Computed values

formula; space group; case; method; calculated bandgap [eV]; observed
monoclinic NaIBr2; C2/m; -; DFT-r2SCAN; 1.42; -
ZrTiZn4; F-43m; -; HSE12s; 0.00; -
cubic V3W5; Im-3m; +0.75% biaxial strain in the (110) plane; DFT-r2SCAN; 0.00; -
B7P2As3Sb2; R3m; +3.6% biaxial strain in the (11-20) plane, other dimensions held; CAM-B3LYP; 3.59; -
monoclinic PtV2S4Se2; C2/m; on the lattice of PtNb2S4Se2; HSE06+D3(BJ); 0.00; -
monoclinic BaSr5Ni2O8; C2; -; DFT-PBEsol; 0.58; -
tetragonal Mg3Cd2ZnTe6; P-4m2; -; SCAN0; 3.18; -
orthorhombic CdB2O4 (cadmium metaborate); Cccm; -0.8% uniaxial strain along [100]; PBEsol0+SOC; 5.54; -
MgScCu2; Fm-3m; -2% biaxial strain in the (111) plane; OFR2; 0.00; -
cubic perovskite rubidium tantalate; -; -; HISS+SOC; 4.02; -
monoclinic PSI; C2/m; -; HSE06+D3(BJ); 1.40; -
monoclinic WSSe; C2/m; -; DFT-HSE06; 0.00; WSSe (P3m1): optical gap 1.9 eV (film, 1 layer, 0 K, photoluminescence)